1. HfTi4N5 [R-3m, rhombohedral]: DFT (LDA) (remark: doubtful: it includes the strain energy of another functional's geometry) enthalpy of formation -2.2 eV/atom
2. beta-Zr [Im-3m, cubic]: DFT (r2SCAN) volume 23 A^3/atom; vs measured: volume 23.72 Å³/atom (diffraction)
3. ErNi4Ag [F-43m, cubic], -1.5% (001) biaxial strain, out-of-plane dimension fixed: DFT (PBEsol) (remark: doubtful) DOS within ~0.2 eV of EF 1.998 states/eV per atom, spin polarization around the Fermi energy -53.49 %, E_strain -34.61 meV per atom
4. Pb2ZrTiO6 [R3m, rhombohedral]: DFT (PBEsol) ΔE relative to I4mm -0.92 meV per atom
5. As4P3I3, freestanding sheet, biaxial in-plane strain ε = +2%: DFT (r2SCAN) (remark: doubtful) electron affinity 5.3 eV
6. SiO2 [C2/m, monoclinic]: DFT (LDA) E − E_anatase 58.28 meV per atom
7. LuNbS6, freestanding sheet, in-plane uniaxial ε = -1.5%, ⊥ shortest lattice translation: PET-MAD-S 1.6 (machine-learned potential) E_strain 1.810 meV per atom, σ2D (uniaxial, tensile positive) -1.694 N/m
8. La2PbHfO6 [R-3], at 6 GPa: HSE06@PBE calculated band gap Eg 3.1 eV
9. AlTaO4 [Pbcn, orthorhombic], -1.6% (010) biaxial strain: DFT (PBEsol) lowest zone-centre optic mode frequency (negative when imaginary) 92.11 cm-1
10. TaWCo6 [Fm-3m, cubic]: MACE-MPA-0 (machine-learned potential) bulk modulus B0 237 GPa
11. Co2Si [Fm-3m], spins ferromagnetic: DFT (LDA) (remark: doubtful) DOS within ~0.4 eV of EF 1.279 states/eV per atom, spin polarization around the Fermi energy -22.17 %
12. LiMg2 [P63/mmc, hexagonal], uniaxially strained by +2% along [0001], zero transverse strain: MEAM (force field) E_strain 1.018 meV per atom, uniaxial normal stress (compression negative) 0.714 GPa
13. LuScSi2O7 [C2, monoclinic], uniaxially strained by -2.25% along [100], zero transverse strain: DFT (PBE) mean nearest-neighbour (NN) spacing 1.726 Å, shortest bond length from Lu to its first coordination sphere 2.162 Å, longest center-to-vertex distance in the Lu coordination polyhedron 2.283 Å
14. WAsI [Pm, monoclinic], -3% (001) biaxial strain: rev-vdW-DF2 DOS within ~0.4 eV of EF 0.512 states/eV per atom, E_strain 21.31 meV per atom, average in-plane stress (σxx + σyy)/2 (tensile > 0) -5.234 GPa
15. Li3V3S5Se [Cm]: PET-OMAD-S (machine-learned potential) Hill-averaged shear modulus GH 43.33 GPa, E_VRH 108.2 GPa
16. PtCu [P4mm, tetragonal], -4.5% strain applied along the [100] axis: MEAM (force field) volume 13 A^3/atom
17. ScInN2 [R-3m, rhombohedral], -1.5% strain applied along the [0001] axis: DFT (r2SCAN) ε∞ (isotropic average) 8.057
18. SiGe [Pmma, orthorhombic]: DFT (PBEsol) lowest zone-centre optic mode frequency (negative when imaginary) 93.53 cm-1
19. NiGeAs [F-43m]: SevenNet-0 (machine-learned potential) bulk modulus B0 114 GPa
20. ZnGa2As2 [Cmmm]: DFT (LDA) enthalpy of formation 0.1 eV/atom
21. MgMnSeTe [Pmm2, orthorhombic]: DFT (PBEsol) (remark: not the ground state; without LO-TO splitting) highest-frequency Γ mode without LO–TO splitting 267 cm-1
22. Hf2WVO8 [Cmmm, orthorhombic]: CHGNet 0.3.0 (machine-learned potential) (remark: without LO-TO splitting) highest-frequency Γ mode without LO–TO splitting 712 cm-1
23. AgCu2Br3 [Cmcm]: MACE-MPA-0 (machine-learned potential) (remark: without LO-TO splitting) highest-frequency Γ mode without LO–TO splitting 207 cm-1
24. GaAlPSb [Pm, monoclinic], at the lattice parameters of GaAlAsSb: DFT (PBE) mean nearest-neighbour (NN) spacing 2.516 Å, mean distance between the phosphorus site and the 4 closest atoms 2.475 Å
25. Ga2NAs [P3m1, trigonal], +2.4% (0001) biaxial strain: DFT (PBEsol) (0001) out-of-plane strain -1.144 %
26. SiGe2N4 [P21/m, monoclinic], P = 12 GPa: DFT (PBEsol) longest center-to-vertex distance in the N coordination polyhedron 1.826 Å, change in cell volume -5.157 %
27. tetragonal LiInO2, -1% strain applied along the [001] axis: HSE06@PBE calculated lowest direct band-gap energy E_dir 4.083 eV
28. HfPtS4 [P2/m, monoclinic]: DFT (PBEsol) calculated lowest direct band-gap energy E_dir 0.900 eV
29. NbWGeSi3 [Cm, monoclinic], P = 8 GPa: DFT (PBEsol) calculated band gap Eg 0.0 eV
30. Al3PAsSb [Cm]: DFT (PBEsol) volume 24 A^3/atom
31. HfWO5 [Amm2, orthorhombic]: DFT (PBE) (remark: doubtful: the gap is so narrow that the bands may be crossed or inverted) calculated band gap Eg 0.0 eV
32. KTlTeCl6 [P42/mmc, tetragonal]: DFT (LDA) volume 26 A^3/atom